[PBE] L21 YbAu2In: E_f = -0.63 eV/atom
[r²SCAN] LiAgVO4 (I212121): E_f = -1.80 eV/atom
[r2SCAN+U] Rb3NiF6 (I4/m): E_f = -2.60 eV/atom
[r²SCAN] T2-MgAl2C2 (P-3m1): E_f = -0.19 eV/atom
[r²SCAN] Lu3Ni2PdIn3 (No. 189): E_f = -0.61 eV/atom
[r2SCAN+rVV10] LiMg2InS4 (No. 31): E_f = -1.39 eV/atom
[r²SCAN] Ni3Sn (Fm-3m): E_f = -0.08 eV/atom; vs experiment: Ni3Sn (P63/mmc): formation enthalpy -93.8 kJ/mol
[r²SCAN] UMoB4 (No. 65): E_f = -0.58 eV/atom
[r²SCAN] CsNpO4 (No. 123): E_f = -2.61 eV/atom
[r²SCAN] La2Au2Sn (No. 127): E_f = -0.93 eV/atom
[r2SCAN+rVV10] SmSbTe (No. 129): E_f = -1.39 eV/atom
[r²SCAN] CsAgCl2 (Cmme): E_f = -1.42 eV/atom
[r²SCAN] Li2UF7 (No. 160): E_f = -3.48 eV/atom
[HSE06] Li4CuNCl2 (No. 71): E_f = -1.12 eV/atom
[r²SCAN] Ti3Ru3Ge2Si (No. 189): E_f = -0.79 eV/atom
[r²SCAN] Ca2ZrTeO6 (No. 4): E_f = -2.74 eV/atom